Calculated properties

Ga₂AlAs₃(100) surface (space group No. 119), 10.2 Å film
functional: HSEsol
electron affinity: 4.10 eV

AlGa₂P₃(100) surface (space group No. 36), 5.8 Å film
functional: PBE0@PBE
electron affinity: 3.92 eV

alpha-germanium selenide, 2D sheet, 3 layers
functional: LAK
electron affinity: 3.49 eV
measured: GeSe (Pnma): electron affinity = 4.27 eV (ionisation energy less the band gap)

ordered Ga₀.₅Al₁.₅O₃(112̄0) surface (space group No. 148), 9.7 Å film
functional: PBE+D3(BJ)
electron affinity: 4.29 eV

ordered Mg₀.₂₅Zn₀.₇₅O(112̄0) surface (space group No. 156), 4.9 Å film
functional: HSE06@PBE
electron affinity: 3.66 eV

zinc-blende GaSb (space group F-43m), (110) surface, 6.5 Å film
functional: LAK
electron affinity: 4.53 eV
measured: electron affinity = 4.06 eV (single crystal, (110) face, photoelectric threshold minus gap)

PbS, (110) film, about 8 Å thick, with Sn for the outermost Pb
functional: HSE06
electron affinity: 3.71 eV

TiAsCl (space group P3m1), sheet, 3 layers
functional: rev-vdW-DF2
remark: doubtful
electron affinity: 4.69 eV

4H-germanium(0001) surface, 19.7 Å film, hydrogen-capped
functional: HSE06
electron affinity: 3.82 eV

CuTlSe2 (space group I-42d), (110) surface, 4.1 Å film
functional: revPBE
electron affinity: 4.43 eV

lead bromide (space group No. 64), 2D sheet, 1 layer
functional: HSE06@PBE
electron affinity: 3.95 eV

ordered Hg₀.₅Zn₀.₅O(112̄0) surface (space group No. 156), 5.1 Å film
functional: PBE
electron affinity: 4.61 eV